Calculated properties

CeSbTe (Pnma); r2SCAN+rVV10; cell volume per atom 30.0 Å^3/atom; vs expt.: volume = 30.15 Å³/atom (diffraction)
AgCoF₃ (C2/m); r2SCAN+U; elastic constant C44 13.2 GPa; elastic constant C55 12.3 GPa; elastic constant C66 10.3 GPa; elastic constant C15 -19.6 GPa; elastic constant C25 4.8 GPa; elastic constant C35 -2.3 GPa
YBi2 (Pnma); r2SCAN+rVV10; N(E_F) 0.53 per eV per atom
Rb2LiPuBr6 (P21/c); r2SCAN+rVV10; local magnetic moment on Pu 4.79 μ_B
Sr12Co10O27 (P1); r2SCAN+U; effective density of states in the valence band at 300 K 1.2e+21 cm⁻³; valence-band separation E_v1 − E_v2 within the VBM spin channel 0.02 eV; depth of the opposite-spin valence-band top below the VBM 0.00 eV
RuBiAs (P2₁/c); r²SCAN; ε_2 at 3 eV excluding the intraband (Drude) term 21; ε_2 at 5 eV excluding the intraband (Drude) term 10
Sc₅Co₂Au (I4/mcm); r²SCAN; ε′(633 nm) -3.4; dielectric loss factor ε″ at 633 nm wavelength 21
FeCo4 (I4/m); r²SCAN; volume-normalized absorption cross section of a small nanosphere in water (400–700 nm) 15 μm²/μm³; volume-normalized absorption cross section of a small nanosphere in water (700–1350 nm) 5.0 μm²/μm³
Ag₃B₆O₁₀I (Pnma); r²SCAN; Ag 4d electron count per atom (filled states) 9.9; barycentre of the filled part of the Ag 4d band referenced to the valence band edge E_v -2.12 eV; B 2p electron count per atom (filled states) 1.1; barycentre of the filled part of the B 2p band referenced to the valence band edge E_v -6.47 eV; O 2p electron count per atom (filled states) 4.9; barycentre of the filled part of the O 2p band referenced to the valence band edge E_v -4.46 eV
tin ditelluride (SnTe₂) (P2₁/m), 119Sn Mössbauer effect; r2SCAN+rVV10; δ_IS (Sn, rel. to CaSnO₃ or SnO₂) 2.57 mm/s; nuclear quadrupole splitting of Sn -0.65 mm/s; main component V_zz of the EFG tensor at Sn 7.48 ×10²¹ V/m²; asymmetry parameter η of the Sn EFG tensor 0.53
RbTl₃Cr₂Cl₉ (P-3m1); r2SCAN+U+rVV10; ⟨V_Bader⟩(Rb) 27.4 Å³; ⟨V_Bader⟩(Tl) 31.4 Å³; ⟨V_Bader⟩(Cr) 9.9 Å³; ⟨V_Bader⟩(Cl) 28.3 Å³
Ti₁₂ZnSn₃ (Pmmm); r²SCAN; cell volume per atom 17.6 Å^3/atom
Sr₈Ca₂Ag (Immm); r²SCAN; formation enthalpy -0.01 eV atom⁻¹
LiMgRhF₆ (P4₂nm); r²SCAN; closest Mg–F contact distance 1.98 Å; closest Rh–F contact distance 1.98 Å; closest Li–F contact distance 2.00 Å
La2RuPt3Ga4 (P-4m2); r²SCAN; unscreened free-electron (Drude) plasma energy 3.84 eV; unscreened plasma energy (minimum over polarisation directions) 2.78 eV; lowest plasmon energy 13.45 eV; LSPR quality factor −ε′/ε″ (λ = 633 nm) 0.16; solar absorptance α_s (opaque) 41 %; T_vis of a 10 nm film 25 %
C12H10N2O5Pb (Cc); r2SCAN+rVV10; electron DOS mass m_de 8.6 m₀; effective density of states in the conduction band at 300 K 6.4e+20 cm⁻³; energy of the next conduction band above the lowest one 0.00 eV; hole effective mass 9.6 m₀; valence band DOS mass 8.0 m₀; effective density of states in the valence band at 300 K 5.7e+20 cm⁻³
TaNbVRu (F-43m); r²SCAN; ⟨V_Bader⟩(Ta) 15.8 Å³; ⟨V_Bader⟩(Nb) 14.6 Å³; ⟨V_Bader⟩(V) 12.1 Å³; ⟨V_Bader⟩(Ru) 20.0 Å³
tripotassium hexafluorogallate (K₃GaF₆) (R-3); r²SCAN; main component V_zz of the EFG tensor at Ga 0.069 ×10²¹ V/m²; asymmetry parameter η of the Ga EFG tensor 0.00; modulus of the gallium nuclear quadrupole coupling e²Qq/h 0.283 MHz; highest ν_NQR(Ga) 0.142 MHz; main component V_zz of the EFG tensor at F 7.82 ×10²¹ V/m²; asymmetry parameter η of the F EFG tensor 0.10
Mg₂In₅Ga (Cmcm); r²SCAN; plasma energy ħω_p 6.64 eV; rms electron group velocity at E_F 9.89 ×10⁵ m/s; product of resistivity and mean free path 11.7 ×10⁻¹⁶ Ω m²; plasma frequency along the direction where it is lowest 6.24 eV; plasma frequency along the direction where it is highest 6.93 eV; electrical resistivity times electron mean free path (ρ·λ) for transport along the best axis 10.9 ×10⁻¹⁶ Ω m²
thortveitite-type manganese(II) pyrovanadate; r2SCAN+U; local magnetic moment on Mn 4.14 μ_B; local magnetic moment on V 0.20 μ_B; vs expt.: Mn2V2O7 (alpha, triclinic, P-1): ordered moment = 5.19 μB (single crystal, for Mn, 4 K, single-crystal neutron diffraction refinement)
Na₂LiIrH₆ (P-3m1); r²SCAN; cell volume per atom 11.7 Å^3/atom
C₄H₆Cl₄Cu₄N₄ (P2₁/c); r2SCAN+rVV10; valence-band separation E_v1 − E_v2 0.00 eV
Ba₂Ni₂Ge (R-3m); r2SCAN+rVV10; local magnetic moment on Ba 0.06 μ_B; local magnetic moment on Ni 0.09 μ_B
Na2UO2(BO3) (Cmcm); r2SCAN+U; ⟨V_Bader⟩(Na) 8.7 Å³; ⟨V_Bader⟩(U) 15.3 Å³; ⟨V_Bader⟩(B) 1.5 Å³; ⟨V_Bader⟩(O) 16.1 Å³
MgRhF6 (R-3); HSE06; largest sphere-integrated Rh moment magnitude 0.62 μ_B
SrScAu₂ (P4/mmm); r²SCAN; modulus of the scandium nuclear quadrupole coupling e²Qq/h 7.91 MHz; highest ν_NQR(Sc) 1.69 MHz
LuNi5Sn (Pnma); r²SCAN; Lu 5d partial density of states at the Fermi level per eV per Lu atom 0.31; Lu 4f partial density of states at the Fermi level per eV per Lu atom 0.003; Ni 3d partial density of states at the Fermi level per eV per Ni atom 0.89; Sn 5s partial density of states at the Fermi level per eV per Sn atom 0.049; Sn 5p partial density of states at the Fermi level per eV per Sn atom 0.38
Ba₂LaMnTe₅ (Cmc2₁); r2SCAN+rVV10; closest Mn–Te contact distance 2.65 Å; closest La–Te contact distance 3.09 Å; closest Ba–Te contact distance 3.46 Å
Sc₃ZrCo₈ (R3m); r²SCAN; plasma energy ħω_p 3.08 eV; rms electron group velocity at E_F 2.23 ×10⁵ m/s; product of resistivity and mean free path 13.9 ×10⁻¹⁶ Ω m²; plasma frequency along the direction where it is lowest 2.89 eV; plasma frequency along the direction where it is highest 3.17 eV; electrical resistivity times electron mean free path (ρ·λ) for transport along the best axis 13.2 ×10⁻¹⁶ Ω m²
BaMgSn₆ (P4/mmm); r²SCAN; optical reflectivity R at 450 nm 58 %; optical reflectivity R at 550 nm 61 %; optical reflectivity R at 633 nm 59 %; optical reflectivity R at 650 nm 60 %
ZrTiAg (P4/nmm); r²SCAN; modulus of elasticity in shear 41.6 GPa; tensile modulus 111 GPa; Poisson's ratio 0.33; density 7.13 g/cm^3; bulk modulus 110 GPa; universal anisotropy 0.66
Mn₃Ni₂RhP₃ (Amm2); r²SCAN; largest local spin moment inside an integration sphere 3.61 μ_B